{"compound": "BeCdSi2As4", "space_group": "I-4, #82", "method": "WC", "formation energy [eV per atom]": -0.12}
{"compound": "Nb2MnVPt4", "space_group": "Cmmm, #65", "method": "PBEsol+DMFT", "largest lasting moment of a d shell in the paramagnet [μB]": 3.143, "largest instantaneous moment of a d shell [μB]": 3.407}
{"compound": "Ti3S3Se2Te", "space_group": "R3, #146", "system": "pressurized to 2 GPa", "method": "r2SCAN+D3(BJ)", "remark": "without LO-TO splitting", "highest zone-center phonon frequency [cm⁻¹]": 371}
{"compound": "Au3CuAg2", "space_group": "C2/m, #12", "system": "uniaxially strained by +1.5% along [010]", "method": "r²SCAN", "density of states within about 0.2 eV of the Fermi level [states/eV per atom]": 0.262, "energy relative to the unstrained cell [meV/atom]": 0.287, "uniaxial stress, positive in tension [GPa]": 0.449}
{"compound": "TaSi2", "space_group": "Cmcm, #63", "method": "HSE06", "calculated band gap [eV]": 0.00, "measured": "TaSi2 (P6422): band gap 0 eV (a metal, no gap)"}
{"compound": "Tl2Ga2AlAs5", "space_group": "R3m, #160", "method": "PBEsol", "remark": "without LO-TO splitting", "highest zone-center phonon frequency [cm⁻¹]": 348}
{"compound": "Mg2SeTe", "space_group": "I-42d", "method": "HSE06", "calculated smallest direct gap [eV]": 3.221}
{"compound": "MgBe2F6", "space_group": "P-31m, #162", "method": "r²SCAN", "static dielectric constant": 12.0}
{"compound": "BaLa2TiO6", "space_group": "R3", "method": "r²SCAN", "hole mass (harmonic mean over directions) [m_e]": 1.662, "shear modulus (Hill average) [GPa]": 33.81, "Young's modulus (Hill average) [GPa]": 90.80, "elastic constant C11 [GPa]": 202.4, "elastic constant C12 [GPa]": 119.5}
{"compound": "BaSeSO6", "space_group": "R3, #146", "method": "rVV10", "shear modulus (Hill average) [GPa]": 3.49, "Young's modulus (Hill average) [GPa]": 8.93, "elastic constant C11 [GPa]": 21.63, "elastic constant C12 [GPa]": 14.39, "elastic constant C13 [GPa]": -2.56, "elastic constant C33 [GPa]": 10.62}
{"compound": "ZnCd4S4Te", "space_group": "I-4, #82", "method": "HSE06", "calculated smallest direct gap [eV]": 1.996, "hole mass (harmonic mean over directions) [m_e]": 0.380, "shear modulus (Hill average) [GPa]": 20.00, "Young's modulus (Hill average) [GPa]": 53.68, "elastic constant C11 [GPa]": 78.96, "elastic constant C12 [GPa]": 42.40}
{"compound": "MgZnO2", "space_group": "P4/mmm", "system": "1 + 1 superlattice", "method": "DSH", "calculated band gap [eV]": 4.71, "measured": "Mg0.5Zn0.5O (alloy): band gap 4.5 eV (film)"}
{"compound": "Ba2Au4ZnGaIn2", "space_group": "C222, #21", "system": "-1% isotropic strain within the (001) plane", "method": "PBEsol", "volume [Å³ per atom]": 23.8}
{"compound": "ScIn2S4", "space_group": "Imma, #74", "method": "HSE06", "calculated band gap [eV]": 0.00}
{"compound": "stannite Cu2ZnSiSe4", "method": "MS2", "remark": "doubtful: it includes the strain energy of another functional's geometry", "formation energy [eV per atom]": -0.33}
{"compound": "Cu2MnSiSe4", "space_group": "I-42m, #121", "method": "r²SCAN", "lowest optical phonon at the zone centre (negative if imaginary) [cm⁻¹]": 56.49}
{"compound": "Zn3TeN4", "space_group": "I-42m, #121", "method": "HISS", "calculated smallest direct gap [eV]": 2.647, "hole mass (harmonic mean over directions) [m_e]": 0.465, "shear modulus (Hill average) [GPa]": 80.99, "Young's modulus (Hill average) [GPa]": 208.4, "elastic constant C11 [GPa]": 223.3, "elastic constant C12 [GPa]": 132.2}
{"compound": "ZnGa2GeN4", "space_group": "I-42m, #121", "method": "HSE06", "calculated smallest direct gap [eV]": 3.028, "measured": "ZnGa2GeN4 (alloy, P63mc): band gap 3.02 eV"}
{"compound": "TaRu3", "space_group": "P6_3/mmc, #194", "method": "PBEsol", "volume [Å³ per atom]": 14.3}
{"compound": "NiAl3", "space_group": "C2/m, #12", "system": "uniaxially strained by +1% along [100]", "method": "HSE06", "remark": "doubtful: it relaxed to a cell whose proportions differ from the given one's by over 8%", "calculated band gap [eV]": 0.00, "measured": "unstrained NiAl3 (Pnma): band gap 0 eV (metallic, no gap)"}
{"compound": "InPdAu6", "space_group": "I4/mmm, #139", "method": "WC", "density of states within about 0.2 eV of the Fermi level [states/eV per atom]": 0.308}
{"compound": "SrAuCuGe2", "space_group": "I-4m2, #119", "system": "+1.5% isotropic strain within the (001) plane", "method": "MS-B86bl", "density of states within about 0.2 eV of the Fermi level [states/eV per atom]": 0.317, "energy relative to the unstrained cell [meV/atom]": 2.907, "mean in-plane stress, positive in tension [GPa]": 1.801}
{"compound": "YScCu2", "space_group": "P4/mmm", "method": "HSE06", "volume [Å³ per atom]": 19.2}
{"compound": "Sn6CSi3", "space_group": "R3m, #160", "method": "r²SCAN", "elastic constant C12 [GPa]": 31.61, "elastic constant C13 [GPa]": 2.71}